DFT results

Within PBEsol, Sc₂AgZn in Pmma, orthorhombic (+1.5% biaxial strain in (001), no Poisson relaxation) is found to have a density of states N(E) averaged over approximately EF ± 0.2 eV of 0.892 states/eV per atom, a strain energy Es of 4.848 meV atom⁻¹ and an average in-plane stress (σxx + σyy)/2 (tensile > 0) of 2.763 GPa.
MnCo in Pnma was studied in r2SCAN, where its density of states N(E) averaged over approximately EF ± 0.2 eV equals 0.974 states/eV per atom, its GH equals 173.7 GPa, its aggregate Young's modulus Y (VRH) equals 438.6 GPa, its Poisson's ratio (Voigt–Reuss–Hill average) equals 0.263, its polycrystalline longitudinal elastic wave velocity vl equals 7.585 km s⁻¹ and its S-wave velocity of the polycrystalline material equals 4.302 km s⁻¹.
LaLi₃Al₂ in P6/mmm, hexagonal (ε_[112̄0] = -0.5%, uniaxial) was studied in PBEsol (remark: doubtful: the cells may differ in a second way, such as a distortion that only some of them made, so their differences needn't come from the stated change), where its density of states N(E) averaged over approximately EF ± 0.2 eV equals 0.743 states/eV per atom.
Within r2SCAN+SOC, Fe₅Sn in P4/mmm, tetragonal is found to have a density of states N(E) averaged over approximately EF ± 0.2 eV of 0.601 states/eV per atom, a largest atomic spin magnetic moment of 2.889 μ_B and a maximum on-site orbital magnetic moment (absolute value) of 0.063 μ_B.
Mn3Fe2Pd2 in R3m (on the lattice of Mn3Fe2Co2) was studied in r2SCAN+rVV10, where its density of states N(E) averaged over approximately EF ± 0.2 eV equals 1.278 states/eV per atom.
Within r2SCAN, Ni₅GeSi in P4/mmm, tetragonal (+2% biaxial strain in (110), no Poisson relaxation) is found to have a density of states N(E) averaged over approximately EF ± 0.2 eV of 0.273 states/eV per atom, a strain energy Es of 12.43 meV atom⁻¹ and an average in-plane stress (σxx + σyy)/2 (tensile > 0) of 8.303 GPa.
BaPdGa₆ in P4/mmm, tetragonal (biaxial ε∥ = -1%, (001) plane) was studied in MS2 (remark: doubtful), where its density of states N(E) averaged over approximately EF ± 0.2 eV equals 0.330 states/eV per atom.
Within PBEsol, Ni₂CoAl₄ in P4/mmm, tetragonal is found to have a density of states N(E) averaged over approximately EF ± 0.2 eV of 0.611 states/eV per atom, a spin polarization P close to the Fermi level of -10.83 %, a GH of 72.48 GPa, an aggregate Young's modulus Y (VRH) of 187.0 GPa, a C11 of 270.0 GPa and a C12 of 44.13 GPa.
Hf₅ZrC₂P₂ in Amm2, orthorhombic was studied in r2SCAN+SOC, where its density of states N(E) averaged over approximately EF ± 0.2 eV equals 0.338 states/eV per atom.
Ti₂W₃Ni in C2, monoclinic (P = 6 GPa) was studied in PBEsol, where its density of states N(E) averaged over approximately EF ± 0.2 eV equals 0.959 states/eV per atom.
Mn3Sn in P63/mmc was studied in HSE12s, where its density of states N(E) averaged over approximately EF ± 0.2 eV equals 0.453 states/eV per atom, its spin polarization P close to the Fermi level equals -48.53 % and its largest atomic spin magnetic moment equals 3.880 μ_B. Experiment gives it an ordered moment of 3 μB (for Mn, by neutron diffraction).
trimanganese silicide in Pm3̄n, cubic was studied in r2SCAN, where its density of states N(E) averaged over approximately EF ± 0.2 eV equals 0.888 states/eV per atom, its spin polarization P close to the Fermi level equals 56.50 % and its largest atomic spin magnetic moment equals 1.784 μ_B. As measured, Mn3Si (Fm-3m) has an ordered moment of 0.19 μB (single crystal, for Mn, single-crystal neutron diffraction).
Within HSE03, Hf₂MoSe₃Te₃ in P3m1, trigonal is found to have a density of states N(E) averaged over approximately EF ± 0.2 eV of 0.222 states/eV per atom.
Ni₃Co in P6₃/mmc, hexagonal (biaxial ε∥ = +2.4%, (0001) plane) was studied in MS-B86bl (remark: doubtful: the cells may be in different spin or electronic states, so their differences needn't come from the stated change), where its density of states N(E) averaged over approximately EF ± 0.2 eV equals 0.935 states/eV per atom, its spin polarization P close to the Fermi level equals -68.59 % and its largest atomic spin magnetic moment equals 1.954 μ_B. Experiment gives unstrained Ni3Co (Fm-3m) an ordered moment of 1.9 μB (for Co, neutron diffraction).
Within PBEsol, NbWRu₂Rh₂ in Imm2, orthorhombic is found to have a density of states N(E) averaged over approximately EF ± 0.2 eV of 1.277 states/eV per atom.
Within r2SCAN, NaTiHfTe4 in Cm (on the lattice of NaCrHfTe4) is found to have a density of states N(E) averaged over approximately EF ± 0.2 eV of 0.295 states/eV per atom, a spin polarization P close to the Fermi level of 89.25 % and a largest atomic spin magnetic moment of 0.896 μ_B.
Within r2SCAN, NiCu₆Zn in P4/mmm, tetragonal (biaxial ε∥ = -1.5%, (001) plane) is found to have a density of states N(E) averaged over approximately EF ± 0.2 eV of 0.352 states/eV per atom, a strain energy Es of 2.361 meV atom⁻¹ and an average in-plane stress (σxx + σyy)/2 (tensile > 0) of -2.402 GPa.
Within LAK, B1 zirconium mononitride is found to have a density of states N(E) averaged over approximately EF ± 0.2 eV of 0.337 states/eV per atom and an average Fermi velocity of 10.14 10⁵ m/s.
MgCo2BiO6 in R3 (at 16 GPa) was studied in PBEsol, where its density of states N(E) averaged over approximately EF ± 0.2 eV equals 0.367 states/eV per atom.
Within LDA, RuBi2 in Fm-3m is found to have a density of states N(E) averaged over approximately EF ± 0.2 eV of 0.674 states/eV per atom, an average Fermi velocity of 5.688 10⁵ m/s and a ΔE relative to C2/m of 96.07 meV atom⁻¹.
FeCoB2 in Amm2 (+3% biaxial strain in the (100) plane) was studied in optB86b-vdW, where its density of states N(E) averaged over approximately EF ± 0.2 eV equals 0.643 states/eV per atom, its average Fermi velocity equals 2.130 10⁵ m/s, its spin polarization P close to the Fermi level equals -28.71 % and its largest atomic spin magnetic moment equals 1.029 μ_B.
Within r2SCAN, ZrTa₃Al₂ in Fmm2, orthorhombic (lattice fixed to that of ZrTa₃Ga₂) is found to have a density of states N(E) averaged over approximately EF ± 0.2 eV of 0.446 states/eV per atom.
Mn2Ni2Au in P4/mbm was studied in PBEsol, where its density of states N(E) averaged over approximately EF ± 0.2 eV equals 0.735 states/eV per atom, its spin polarization P close to the Fermi level equals 26.23 % and its largest atomic spin magnetic moment equals 3.183 μ_B.
YMnCuP₂ in I4̄m2, tetragonal was studied in WC (remark: not the ground state), where its density of states N(E) averaged over approximately EF ± 0.2 eV equals 0.570 states/eV per atom, its spin polarization P close to the Fermi level equals -33.80 %, its largest atomic spin magnetic moment equals 1.550 μ_B, its magnetocrystalline anisotropy energy (positive for an easy axis) equals -0.007 meV atom⁻¹, its E_MCA/V (easy axis positive) equals -0.083 MJ/m³ and its atomic orbital magnetic moment (most magnetic element) equals 0.042 μ_B.
V2MoSi2 in P4/mbm was studied in PBEsol+SOC, where its density of states N(E) averaged over approximately EF ± 0.2 eV equals 0.879 states/eV per atom.
Zr₂Ti₂Ag in Cmmm, orthorhombic was studied in HSE06, where its density of states N(E) averaged over approximately EF ± 0.2 eV equals 0.772 states/eV per atom.
Within SCAN+rVV10, ZrSi₃CGe₃ in P3m1, trigonal is found to have a density of states N(E) averaged over approximately EF ± 0.2 eV of 0.057 states/eV per atom.
Within r2SCAN, MoCo₂Cu in I4/mmm, tetragonal is found to have a density of states N(E) averaged over approximately EF ± 0.2 eV of 0.580 states/eV per atom and an average Fermi velocity of 3.767 10⁵ m/s.
AgCu2Ru5 in Cm was studied in HSE06, where its density of states N(E) averaged over approximately EF ± 0.2 eV equals 0.569 states/eV per atom.
Within rev-vdW-DF2, titanium diselenide in P6₃mc, hexagonal (biaxial ε∥ = -1%, (0001) plane) is found to have a density of states N(E) averaged over approximately EF ± 0.2 eV of 0.348 states/eV per atom, a strain energy Es of 1.572 meV atom⁻¹ and an average in-plane stress (σxx + σyy)/2 (tensile > 0) of -1.138 GPa.
Within PBEsol, AgPt₇ in R3̄m, rhombohedral (lattice fixed to that of AgCu₇) is found to have a density of states N(E) averaged over approximately EF ± 0.2 eV of 1.127 states/eV per atom.
Within r2SCAN, Co₄Pt₅In in P4/mmm, tetragonal is found to have a density of states N(E) averaged over approximately EF ± 0.2 eV of 0.742 states/eV per atom, a spin polarization P close to the Fermi level of -61.28 %, a largest atomic spin magnetic moment of 2.199 μ_B and an atomic orbital magnetic moment (most magnetic element) of 0.118 μ_B.